Calculated properties

formula	symmetry	functional	remark	result	expt.
Ag2CdTiS4	I-4, No. 82	r2SCAN+rVV10	-	net magnetization 0.00 μB per atom	-
CsLuSn2O6	Cmcm, No. 63	r2SCAN	-	total (electronic + ionic) dielectric constant 8.3	-
OsIrAl2	Fm-3m	r2SCAN	-	average volume per atom 13.4 Å3/atom	-
CaC2-type barium dioxide	-	r2SCAN+rVV10	-	ΔEf -2.17 eV per atom	formation enthalpy = -634.2 kJ/mol (298 K, Kubaschewski thermochemical tables)
filled beta-cristobalite-type CsTaN2	Fd-3m	HSE06	-	net magnetization 0.00 μB per atom	-
CsBiO2	C2/c, No. 15	r2SCAN+rVV10	-	ρ 6.63 g cm⁻³; formation energy with respect to competing phases -12 meV atom⁻¹; energy of cohesion 3.76 eV per atom	-
Lu3Al2F15	P-1, No. 2	r2SCAN	-	average volume per atom 14.5 Å3/atom	-
Hf3N2Cl2	R3m	r2SCAN+rVV10	-	ΔEf -1.81 eV per atom	-
SrHgO2	R-3m, No. 166	r2SCAN	-	ΔEf -1.85 eV per atom	-
RbAuBrCl2	C2/m, No. 12	HSE06	-	computed Eg^dir 1.22 eV	-
Li2PdPb	F-43m, No. 216	derived from r2SCAN and from Eliashberg theory (on PBEsol's linear response)	-	μ₀H_c(0 K) 4 mT	-
Na2ZnSnSe4	I-4, No. 82	r2SCAN+rVV10	-	net magnetization 0.00 μB per atom	-
RbK2TbCl6	R3, No. 146	r2SCAN	without LO-TO splitting	highest phonon wavenumber at q = 0 (without LO–TO splitting) 272 1/cm	-
sodium aluminum hexafluoride (Na3AlF6)	R-3, No. 148	r2SCAN, of the electrons alone, at long wavelengths	-	birefringence Δn 0.003; refractive index 1.334	Na3AlF6 (cryolite): refractive index = 1.339 (at 589 nm, single listed value); Na3AlF6 (cryolite, P21/c): size of the birefringence = 0.001 (single crystal, at 589 nm)
RbLiSn2P2	P-3m1, No. 164	optB88-vdW	-	ρ 4.04 g cm⁻³	-
TlCl3	I4/mmm	r2SCAN+rVV10	-	ΔEf -0.84 eV per atom	TlCl3 (monoclinic, C2/m): formation enthalpy = -315.1 kJ/mol (298 K)